First-principles data

In the lab, V2O5 (Pmmn) shows a volume of 12.91 Å³/atom (diffraction). We ran DFT (LDA) on α-V2O5 (space group Pmmn) (remark: doubtful: it relaxed to a cell whose proportions differ from the given one's by over 8%) and found that its volume is 11.6 Å³/atom.
We ran SevenNet-l3i5 (machine-learned potential) on AgInO4Sn (space group Pmc21) and found that its volume is 13.8 Å³/atom.
We ran rigid-ion Morse (force field) on O6Si2Sn (space group C222) (-1.2% axial strain in the [010] direction) and found that its volume is 16.8 Å³/atom.
We ran vdW-DF2 on BaSrHfZrO6 (space group Pmmm) and found that its volume is 15.4 Å³/atom.
When Cd3HgSe2Te2 (space group Pmm2) ((001) biaxial strain, ε = -1%) is calculated with Stillinger-Weber (force field), the volume is 30.5 Å³/atom.
We ran DFT-PBE on C2TaTi (space group R3m) ((0001) biaxial strain, ε = +2%) and found that its volume is 14.0 Å³/atom.
We ran PET-OMAD-S (machine-learned potential) on CuPt-ordered As2GaIn (space group R3m) ((0001) biaxial strain, ε = +0.5%) and found that its volume is 25.7 Å³/atom.
When HfO4Ti (space group P21) (+1% axial strain in the [100] direction) is calculated with DFT-PBE, the volume is 10.9 Å³/atom.
We ran DFT-PBE on Ti2NbVO8 (space group Pmmm) (-1% biaxial strain in the (001) plane) and found that its volume is 10.7 Å³/atom.
When NbN (P-6m2) is measured, the volume is 10.44 Å³/atom (diffraction). We ran DFT-PBEsol on WC-type NbN (space group P-6m2) and found that its volume is 10.7 Å³/atom.
We ran DFT (LDA) on Ga6Se7 (space group P21/m) (pressure: 4 GPa) and found that its volume is 19.4 Å³/atom.
In experiments on Ge (Fd-3m), the volume is 22.63 Å³/atom (diffraction). When simple cubic Ge (space group Pm-3m) is calculated with rSCAN, the volume is 19.2 Å³/atom.